compound & symmetry & case & lab value & theory & theoretical band-gap energy [eV] \\
\hline
intermetallic Ta₂WCo & Fm3̄m & keeping the Ta₂WRu lattice & - & r²SCAN & 0.00 \\
Ta4Nb2Mo5W & I4/mmm & - & - & PBEsol & 0.00 \\
ZrPdGeSi & Pmn2₁ & - & - & vdW-DF-C09 & 0.00 \\
GeSi2 & I-4m2 & +1.2% uniaxial strain along [001] & - & HLE16 & 1.37 \\
iridium palladium oxide IrPdO₄ & Cmmm & (001) biaxial strain, ε_∥ = +2.25%, ε_⊥ = 0 & - & HSE06 & 0.00 \\
silver aluminum sulfide AgAlS₂ & P3m1 & -1.6% equibiaxial strain in (112̄0) & unstrained AgAlS2 (chalcopyrite, I-42d): band gap 3.13 eV & SOGGA & 1.60 \\
zinc titanium oxide ZnTiO₃ & Cmc2₁ & - & ZnTiO3 (R-3): band gap 3.06 eV & SOGGA & 2.39 \\
lanthanum titanium tantalum oxide LaTiTaO₆ & P3̄1c & +0.5% equibiaxial strain in (0001) & - & PBEsol & 3.53 \\
rubidium lutetium chloride Rb₃LuCl₆ & R3̄ & - & - & HISS & 7.12 \\
ordered Al₀.₇₅Ga₀.₂₅P₀.₅As₀.₅ & Amm2 & +1.6% strain along the [100] axis, no transverse cell relaxation & - & r2SCAN-L & 1.51 \\
CaZnTa₂N₂O₄ & I4̄2m & - & - & DSH & 2.51 \\
SiO₂ & P2₁ & - & SiO2 (quartz, P3121): band gap 9.0 eV (approximate) & HSE06 & 7.40 \\
rutile VO2 & P42/mnm & on the lattice of CrO2 & unstrained VO2 (phase not stated): band gap 0.61 eV (semiconducting phase, from analysis of transport data, electrical measurements) & PBEsol+U & 0.00 \\
cadmium tin oxide CdSnO₃ & R3c & - & CdSnO3 (Pnma): optical gap 3.0 eV (at an unstated temperature) & HSE06 & 2.46 \\
indium antimonide InSb & Cmc2₁ & - & InSb (ZnS type, F-43m): band gap 0.17 eV (298 K) & HSE06 & 0.26 \\
Sr₃GeO₅ & P4̄3m & - & - & M11-L & 2.79 \\
indium aluminum oxide InAlO₃ & R32 & - & - & HSE06 & 4.26 \\
chalcopyrite CuGaSe2 & I-42d & - & band gap 1.68 eV (bulk) & LDA & 0.15 \\
C₂F₄S₂ & P2₁/c & - & - & evGW0@r2SCAN & 6.66 \\
chromium tantalum fluoride CrTaF₆ & Fm3̄m & - & - & r²SCAN & 0.00 \\
calcium tin selenide Ca₃SnSe₄ & Cmmm & - & - & PBEsol & 1.57 \\
TiSn₃S₅Se₃ & R3m & keeping the ZrSn₃S₅Se₃ lattice & - & HSE06 & 0.92 \\
Au2Na5Ag & P-4m2 & - & - & r²SCAN & 0.00 \\
9R-ZnS & R3m & - & ZnS (zinc blende, F-43m): band gap 3.7 eV & HSE06 & 3.44 \\